crystal  symmetry  case  lab value  theory  remark  result
Ag3Cu2  C2/m, #12  -  -  r²SCAN  -  volume 15.0 Å³ per atom
OsSi2  P4/mmm, #123  -  -  SevenNet-l3i5 (machine-learned potential)  -  incompressibility 166 GPa
LaNaO4Zr  P4/nmm, #129  -  -  GGA-PBEsol  -  effective mass of electrons 1.00 m₀
FrInO2  I-42d, #122  +2% [100] uniaxial strain  -  r²SCAN  -  cell length c 8.407 angstrom; volumetric mass density 6.995 g/cm^3; average nearest-neighbor distance 2.333 angstrom; minimum first-shell distance around O 2.061 angstrom; distance from oxygen to the furthest atom in its first coordination sphere 2.068 angstrom; mean transverse normal strain -0.857 %
ordered Ba0.5Sr0.5CaSi  Pmn2_1, #31  -  -  TPSS  doubtful: it includes the strain energy of another functional's geometry  ΔH_f -0.48 eV atom⁻¹
GeSi  Iba2  -  -  LDA  -  volume 18.8 Å³ per atom
CdS3Zn2  P3m1, #156  ε_biax = +2.4% in the (11-20) plane  -  GGA-PBEsol  -  calculated lowest direct bandgap 1.160 eV
NbPt3  Pm-3m  -  NbPt3 (P21/m): volume = 15.35 Å³/atom (diffraction)  r²SCAN  -  volume 15.7 Å³ per atom
half-Heusler GeNiZr  F-43m, #216  -  -  SG4  doubtful  static dielectric constant ε_0 25.2
hexagonal CdTe  -  +3% (11-20) biaxial strain, out-of-plane dimension fixed  -  HSE06  -  lowest optical-branch frequency at the BZ center (negative for an imaginary mode) 34.18 cm-1
GaInS4Zn  I-4, #82  lattice parameters set to ZnInGaSe4 values  -  r²SCAN  -  average nearest-neighbor distance 2.377 angstrom; ⟨d⟩ from the S site to its 3 NNs 2.426 angstrom
GaO  Imm2, #44  -  -  r²SCAN  -  volume 15.3 Å³ per atom